First-principles data

CaLiF3 (Pm-3m, #221) was studied in HSE06, where its theoretical energy gap equals 9.33 eV.

Within GW (G₀W₀@LDA), rock-salt NaBr (+3% biaxial (111) strain at constant perpendicular cell length) is found to have a theoretical energy gap of 6.37 eV. Experimentally, unstrained NaBr (NaCl structure, Fm-3m) has a band gap of 7.5 eV (approximate value).

β-AgI (P63mc) was studied in r2SCAN, where its theoretical energy gap equals 1.83 eV. When it is measured, the band gap is 2.8 eV (wurtzite, 300 K).

zinc-blende AlP (F-43m, #216) was studied in HSE06@PBE, where its theoretical energy gap equals 2.31 eV. Experimentally, AlP (F-43m) has a band gap of 2.43 eV (zincblende, 300 K, indirect).

Within r2SCAN, Al2GaN3 (I4/mmm, #139) is found to have a theoretical energy gap of 3.25 eV. Experiment gives Al2GaN3 (alloy, P63mc) a band gap of 4.87 eV (film, optical transmittance and reflectance).

Within HSE06@PBE, cubic Na3SbSe4 (+1.5% biaxial (001) strain at constant perpendicular cell length) is found to have a theoretical energy gap of 2.03 eV.

CsO (P63/mmc) was studied in PBE, where its theoretical energy gap equals 1.79 eV.

Within PBEsol, GaAlN2 (R-3m) is found to have a theoretical energy gap of 2.34 eV.